tetragonal YNi4As2 (001) surface in P42/mnm, 7.5 Å film; LDA; work function Φ: 4.57 eV
orthorhombic NaCN4H3O in Pmma, sheet, 2 layers; rev-vdW-DF2; CBM depth below vacuum: 2.23 eV
tetragonal Sc3SnO (100) surface in P4/mbm, 9.2 Å film; PBEsol; surface energy γ: 1.38 J/m²
tetragonal perovskite SrHfO3, sodium incorporated on the hafnium sublattice (Na_{Hf}), 12.5% Na; r2SCAN; cell parameter a: 5.748 angstrom; unit-cell edge length c: 8.316 angstrom; average of the 6 shortest interatomic distances from the doping site: 2.186 angstrom; change in average atomic volume: 1.115 %
tetragonal AgCd2AlTe4 in I-42m; HSE06; density: 5.468 g/cm3; avg. NN distance r_NN: 2.706 angstrom; cell parameter a: 6.473 angstrom; unit-cell edge length c: 12.61 angstrom; average distance from Cd to its 4 nearest neighbors: 2.836 angstrom
cubic SrCaAgBi in F-43m, selenium incorporated on the bismuth sublattice (Se_{Bi}), 1 in 8; r2SCAN; theoretical highest occupied to lowest unoccupied eigenvalue gap: 0.000 eV
tetragonal YPd5Sn in P4/mmm, neutral palladium antisite on the tin site (Pd_{Sn}), 28-atom cell; r2SCAN; near-Fermi-level density of states (DOS, window half-width ≈ 0.4 eV): 0.424 states/eV per atom
orthorhombic CsUAgSe3 in Cmcm; PBEsol; cell parameter a: 4.169 angstrom; lattice constant b: 15.69 angstrom; unit-cell edge length c: 10.67 angstrom; density: 6.812 g/cm3; avg. NN distance r_NN: 2.787 angstrom; shortest interatomic distance: 2.568 angstrom; vs experimental value: a = 4.219, b = 15.661, c = 10.844 Å (153 K, diffraction, on the paper's own axes)
tetragonal ordered Ba0.8Sr0.2Au in P4/mmm; PBEsol; softest optical mode frequency at q = 0 (negative if unstable): 22.57 cm^-1
Rh3Ni in Pm-3m, Pt substituting for Ni, 1 in 8; r2SCAN (remark: doubtful); cell spin magnetic moment: 19.57 μB
MoRu4Al3 in P4/mmm, neutral Al vacancy (site 2 of 3), 32-atom cell, from the pure elements; r2SCAN; E_f: 4.61 eV
orthorhombic MgZn2CdO4 in Pmmm; PBEsol; bulk modulus B: 167 GPa
triclinic ordered SiSe0.25S0.75 in P1; PET-OMAD-S (machine-learned potential) (remark: doubtful: it includes the strain energy of another functional's geometry); ΔE_f: -0.42 eV atom⁻¹
rhombohedral Sc3IrO (10-10) surface in R-3c, 3.5 Å film; PBEsol; work function Φ: 2.93 eV
rhombohedral Mg4Pt2PdAu in R-3m, neutral vacant gold site (Va_{Au}), 32-atom cell; r2SCAN; average displacement of first-nearest-neighbor atoms away from the defect site: -0.085 angstrom; largest atomic shift in the host crystal: 0.090 angstrom
Nb2Mo3 in R-3m, (10-11) surface, 11.2 Å film; rMS-RPBEl; work function Φ: 3.19 eV
HfGeO4 in I41/amd, (100) surface, 10.0 Å film; HSE12s (remark: doubtful: it includes the strain energy of another functional's geometry); surface energy γ: 0.99 J/m²
rhombohedral Bi3Se4 in R-3m, sulfur incorporated on the selenium sublattice (S_{Se}) (6-fold site), 1 in 16; PET-MAD-S 1.6 (machine-learned potential) (remark: doubtful: it includes the strain energy of another functional's geometry); energy of substitution: 0.05 eV
tetragonal V8Rh in I4/mmm, hafnium incorporated on the vanadium sublattice (Hf_{V}) (next to 8 V), 1 in 24; mBEEF; near-Fermi-level density of states (DOS, window half-width ≈ 0.4 eV): 1.121 states/eV per atom
Hf3Si2 in P4/mbm, (101) surface, 9.6 Å film; r2SCAN+SOC (remark: doubtful: it includes the strain energy of another functional's geometry); surface energy γ: 2.49 J/m²
cubic CsLiSeO4 (110) surface in F-43m, 5.8 Å film; PBEsol; CBM depth below vacuum: 1.60 eV
monoclinic Na2In2GeSe6 in Cc, neutral sodium antisite on the indium site (Na_{In}) (site 2 of 2), 44-atom cell, from the pure elements; BEEF-vdW (remark: doubtful: it includes the strain energy of another functional's geometry); E_f: 1.76 eV
orthorhombic Pd3CuZn (001) surface in Cmcm, 8.1 Å film; r2SCAN+SOC (remark: doubtful: it includes the strain energy of another functional's geometry); surface energy γ: 1.61 J/m²
cubic Y3GaO in Pm-3m, neutral vacant yttrium site (Va_{Y}), 40-atom cell; PBEsol; near-Fermi-level density of states (DOS, window half-width ≈ 0.4 eV): 0.518 states/eV per atom
rhombohedral RuTlF6 (11-20) surface in R-3m, 7.7 Å film; HSE06; ionisation energy: 9.25 eV
monoclinic InGa3N2As2 (010) surface in Cm, 5.4 Å film; HSE03; theoretical direct band gap: 1.184 eV
Mn6Fe2Co3Ge in Amm2; PBEsol; magnetic moment: 1.87 μB/atom
Pd5Ag4 in I4/mmm; PBEsol; near-Fermi-level density of states (DOS, window half-width ≈ 0.4 eV): 0.720 states/eV per atom
benitoite-type BaSi4O9, antimony incorporated on the silicon sublattice (Sb_{Si}) (6-fold site), 1 in 8; LAK (remark: doubtful: it includes the strain energy of another functional's geometry); energy of substitution: 5.29 eV
cubic MnZnFe4O8 in F-43m, neutral hydrogen at an interstitial site (H_{i}), 28-atom cell; PBEsol; largest atomic shift in the host crystal: 0.369 angstrom
SrMgGe3 in Cmcm; PET-MAD-S 1.6 (machine-learned potential); G_Hill: 19.60 GPa; Young's modulus E in the Hill approximation: 51.55 GPa; isotropic Poisson ratio (VRH): 0.315; v_L (polycrystal): 3.929 km s⁻¹; speed of sound (shear waves, polycrystal): 2.041 km s⁻¹; θ_D^el: 238.2 K
hexagonal SrZn2 (10-10) surface in P63/mmc, 5.0 Å film; HSE06 (remark: doubtful); near-Fermi-level density of states (DOS, window half-width ≈ 0.2 eV): 0.393 states/eV per atom